At the HSE06 hybrid DFT level, hexagonal ZnTiGe [P-6m2] (remark: doubtful: it relaxed to a cell whose proportions differ from the given one's by over 8%) shows a calculated electronic band gap of 0.00 eV.
At the HSE06 hybrid DFT level, monoclinic Pt2IrSc3 [C2/m] shows a calculated electronic band gap of 0.00 eV.
At the DFT (PBEsol) level, orthorhombic GaInPAs [Pmm2] shows a calculated electronic band gap of 0.31 eV.
According to mBEEF, cubic GaCoMn2 [F-43m] has a calculated electronic band gap of 0.00 eV. Measurements on it find a band gap of 0 eV (metallic, no gap).
At the HSE06 hybrid DFT level, triclinic magnesium pyrovanadate (-0.8% strain applied along the [100] axis) shows a calculated electronic band gap of 4.33 eV.
At the HSE06 hybrid DFT level, hexagonal Ni2Te [P63/mmc] shows a calculated electronic band gap of 0.00 eV.
At the HSE06 hybrid DFT level, orthorhombic SnHfO4 [Cmmm] shows a calculated electronic band gap of 4.15 eV.
At the DFT (PBEsol) level, orthorhombic V4WTa [Cmmm] shows a calculated electronic band gap of 0.00 eV.
According to GW (G0W0 from HSE06), tetragonal beryllium dihydride [I-42d] (-3.6% axial strain along [100] at fixed cross-section) has a calculated electronic band gap of 7.57 eV.
At the DSH level, tetragonal AgBGeO4 [I-4] shows a calculated electronic band gap of 5.52 eV.
At the HSE06 hybrid DFT level, alpha-plumbic oxide (-1% strain applied along the [100] axis) shows a calculated electronic band gap of 0.35 eV. When unstrained PbO2 (β, P42/mnm) is measured, the optical gap is 1.7 eV.
At the HSE06 hybrid DFT level, tetragonal SbSeO [I4/mmm] (same cell size and shape as BiSeO) shows a calculated electronic band gap of 0.46 eV.